| crystal | symmetry | system | functional | remark | result | experiment |
|---|---|---|---|---|---|---|
| TaTiN2 | P4/mmm | +2.4% biaxial strain in the (001) plane, other dimensions held | CHGNet 0.3.0 (machine-learned potential) | without LO-TO splitting | highest optical phonon frequency at Γ 310 cm-1 | - |
| HgGeSe$_2$ | - | isolated sheet | DFT (PBEsol) | - | mean nearest-neighbour (NN) spacing 2.595 angstrom; thickness between the outermost atoms 4.723 angstrom; lattice parameter a 4.116 angstrom; mean Hg-site bond distance (CN = 4) 2.576 angstrom | - |
| Nb$_2$SrLi$_2$O$_7$ | Cmcm, orthorhombic | - | DFT (PBE) | - | lattice parameter a 18.24 angstrom; b-axis lattice constant 5.633 angstrom; lattice parameter c 5.622 angstrom; crystal density 4.592 g cm⁻³; mean nearest-neighbour (NN) spacing 2.017 angstrom; minimum first-shell coordination distance d$_{min}$ of O 1.869 angstrom | a = 18.007, b = 5.598, c = 5.592 Å (diffraction, on the paper's own axes) |
| Mn3Co3Ni2N2 | Pmmm | - | PET-OMat-S (machine-learned potential) | - | cell volume per atom 10.7 Å3/atom | - |